Compound; Symmetry; Case; Functional; Remark; Result; measured
cubic VMnSi2; F-43m, #216; -; MACE-MPA-0 (machine-learned potential); -; "elastic constant C11 123.8 GPa; elastic constant C12 214.7 GPa; elastic constant C44 8.83 GPa"; -
GaAlNSb; R3m; -; r²SCAN+SOC; -; D(E) averaged from about 0.2 eV below to about 0.2 eV above E_F 0.199 states/eV per atom; -
cubic HfCo3B; Pm-3m, #221; -; BEEF-vdW; -; lowest q = 0 optical phonon frequency ν_opt (minus sign if imaginary) 123.6 1/cm; -
rhombohedral Rh2CoAl4; R-3m, #166; -; DFT-HSE06; -; theoretical E_g 0.00 eV; -
cubic BeSiB; F-43m, #216; -; DFT-HSE06; -; E_form 0.43 eV per atom; -
monoclinic MgSn2; C2/c, #15; -; DFT-PBEsol; -; "density ρ 5.927 g cm⁻³; mean distance to the closest neighbouring atom 3.106 Å; unit-cell parameter a 9.364 Å; cell parameter along the b axis 5.851 Å; cell parameter along the c axis 7.052 Å; conventional unit-cell parameter β 130.6 degrees"; -
orthorhombic MnPtNi4; Cmmm, #65; ε_[100] = +1.5%, uniaxial; AM05; -; "D(E) averaged from about 0.2 eV below to about 0.2 eV above E_F 1.156 states/eV per atom; spin polarization near the Fermi level -44.72 %; maximum atom-resolved spin moment 3.368 Bohr magnetons"; -
cubic Ta3Si; Pm-3m, #221; -; DFT-PBEsol; -; V/N 16.5 Å³/atom; -
Mo2C; P-3m1; -; DFT-PBEsol; -; lowest q = 0 optical phonon frequency ν_opt (minus sign if imaginary) 199.7 1/cm; -
C49 TiSi2; -; (100) plane strained biaxially by +2%; DFT-PBEsol; -; V/N 14.3 Å³/atom; unstrained TiSi2 (Fddd): volume = 14.14 Å³/atom (diffraction)
rhombohedral Ru4GeSi3; R3, #146; -; DFT-PBEsol; -; bulk modulus B_0 221 GPa; -
CaTe; P63/mmc; at 1.5 GPa, started as NiAs type; DFT (LDA); -; "relative permittivity ε_r (electronic contribution, averaged over directions) 6.916; long-wavelength index of refraction (isotropic average) 2.630; n_e − n_o -0.004"; -
monoclinic Be2Sn2PAs3; C2, #5; (001) plane strained biaxially by -1.5%; rMS-RPBEl; -; V/N 21.6 Å³/atom; -
L21 MnPd2In; -; at a pressure of 10 GPa; DFT-HSE06; -; net magnetization 1.15 μB/atom; -
orthorhombic HfCuZn; Immm, #71; -; r²SCAN+SOC; -; D(E) averaged from about 0.2 eV below to about 0.2 eV above E_F 0.698 states/eV per atom; -
monoclinic WPtS2Se2; C2/m, #12; -; r²SCAN+rVV10; -; "D(E) averaged from about 0.4 eV below to about 0.4 eV above E_F 0.334 states/eV per atom; maximum zone-centre vibrational frequency of the computational cell 356.0 1/cm"; -
tetragonal Pt3Ni2In; P4/mmm, #123; -; DFT-PBEsol; -; lowest q = 0 optical phonon frequency ν_opt (minus sign if imaginary) 65.92 1/cm; -
tetragonal Ba2HfSe4; I4/mmm, #139; -; DFT-HSE06; -; theoretical E_g 1.16 eV; -
tetragonal TaGeSb; P4/nmm, #129; -; DFT-PBEsol; doubtful; c-axis resistivity–mean free path product 43.73 10⁻¹⁶ Ω m²; -
Mg2GeO4; Fd-3m; +1.2% uniaxial strain along [001]; DD-r²SCANH; -; theoretical min. direct gap 6.774 eV; Mg2GeO4 (spinel, Fd-3m): optical gap = 5.1 eV (film, spectroscopic ellipsometry)
orthorhombic Zn5S3Te2; Imm2, #44; -; revTPSS; -; theoretical min. direct gap 0.928 eV; -
La2Ga2Te3Se; Pm; -; DFT-PBEsol; doubtful; static dielectric constant 28.7; -
tetragonal ZrAgGa2; P4/mmm, #123; at a pressure of 6 GPa; PET-OMAD-S (machine-learned potential); -; V/N 16.2 Å³/atom; -
Ti3Zr3Au2; R32; -; PET-MAD-S 1.6 (machine-learned potential); -; V/N 18.8 Å³/atom; -